DFT results

| compound | space group | case | functional | remark | result | lab value |
|---|---|---|---|---|---|---|
| tetragonal SnGeSi4N8 | I-4, no. 82 | neutral Si self-interstitial (Si_{i}), 56-atom cell, μ_i = μ_i(pure element) | SevenNet-l3i5 (machine-learned potential) | - | E_f 4.3 eV | - |
| triclinic MgCdZn8Te10 | P1, no. 1 | neutral Te vacancy (V_{Te}) (site 6 of 10), 40-atom cell, μ_i = μ_i(pure element) | DFT-HSE06 | doubtful: it includes the strain energy of another functional's geometry | E_f 3.5 eV | - |
| Pd5Au2Zn2 | C2/m | (100) surface, 11.2 Å film | vdW-DF3-opt1 | - | workfunction 5.0 eV | - |
| LiCa2ReO6 | C2/m | neutral O vacancy (2-fold site), 40-atom cell | DFT-r2SCAN | - | maximum host-atom displacement 0.291 angstrom | - |
| orthorhombic V2Pd3 | Cmcm, no. 63 | - | r²SCAN+rVV10 | doubtful: it includes the strain energy of another functional's geometry | E_f -0.2 eV/atom | - |
| hexagonal CaAgP | P-62m, no. 189 | - | DFT (LDA) | - | V/N 19 Å³/atom | volume = 19.93 Å³/atom (diffraction) |
| monoclinic MoAl4 | Cm, no. 8 | Sn replacing Al (Sn_{Al}) (site 6 of 7), 1/24 substitution | MACE-MPA-0 (machine-learned potential) | - | substitution energy E_sub 1.0 eV | - |
| orthorhombic CsGaBr4 (100) surface | Pnma, no. 62 | 12.2 Å thick | DFT-r2SCAN | - | ionization potential (IP) 7.0 eV | - |